Relaxed structures from a DFT study of interstitial C in CeO2 (Fm-3m)

They can include metastable forms and reference structures, such as a clean host or a free molecule. Learned potentials proposed many of the starting structures, and made any amorphous part.

A periodic cell (CCe20O40), relaxed in HSE06:
61
Lattice="-2.7188 5.4377 8.1565 8.1565 5.4377 2.7188 -8.1565 5.4377 -2.7188" pbc="T T T"
O -4.242 6.809 -1.353
O -4.039 4.088 -1.334
Ce -2.699 2.776 -0.069
Ce -0.004 5.406 0.035
Ce -2.759 8.123 -0.004
Ce -5.433 5.395 0.056
C -0.002 2.005 0.71
O -1.095 1.448 1.274
O 1.103 1.46 1.267
O -4.132 4.073 1.315
O -4.057 6.783 1.346
O -1.345 6.837 1.337
O -1.454 4.194 1.384
O 1.454 4.207 1.407
O -6.747 6.822 1.383
O 1.348 6.839 1.36
O 4.054 6.826 1.364
O -4.082 9.496 1.364
O -1.41 9.51 1.356
O 1.416 9.524 1.376
Ce -2.712 5.469 2.715
Ce 2.766 5.478 2.712
Ce -5.417 8.16 2.745
Ce 0.005 8.169 2.705
Ce -2.739 10.799 2.76
Ce 0.008 2.926 2.955
O -4.065 6.796 4.038
O -1.324 6.861 4.043
O -9.452 9.369 4.034
O 4.253 6.794 4.074
O 1.439 6.861 4.075
O -6.759 9.539 4.139
O -4.054 9.499 4.072
O -1.366 9.541 4.083
O 1.345 9.553 4.086
O -4.085 12.194 4.071
O -1.399 12.243 4.089
O -1.415 4.189 4.159
O 1.413 4.189 4.197
Ce 2.754 8.163 5.426
Ce -5.461 10.874 5.442
Ce -0.011 10.89 5.428
Ce -2.749 13.515 5.409
Ce 0.043 5.501 5.471
Ce -2.705 8.114 5.478
O -4.158 6.724 6.673
O -1.272 6.742 6.696
O 4.054 9.489 6.736
O 1.395 6.848 6.811
O -4.082 9.488 6.77
O -1.335 9.493 6.782
O 1.344 9.537 6.783
O -4.153 12.164 6.798
O -1.397 12.156 6.803
O 1.35 12.248 6.803
Ce -2.718 16.059 7.975
Ce 0.012 8.239 8.11
Ce 2.715 10.869 8.121
Ce 0.004 13.572 8.16
O 4.05 9.374 9.415
O 1.387 9.532 9.495
